compound	symmetry	experiment	theory	result
LaZnGa	P6₃mc	-	r2SCAN	shear modulus G 43.6 GPa; E-modulus 107 GPa
Ta₃WOs₄B₂	P4/mbm	-	PBE	D_calc 17.95 g/cc; energy above the convex hull of competing phases 83 meV atom⁻¹; cohesive energy 8.22 eV/atom; density of states at the Fermi energy 0.30 per eV per atom
TiRh	Cmmm	TiRh (P4/mmm): volume = 14.60 Å³/atom (diffraction)	r2SCAN	average volume per atom 14.7 Å³ per atom
SnMo₃Se₃	P6₃/m	-	r2SCAN	average volume per atom 20.8 Å³ per atom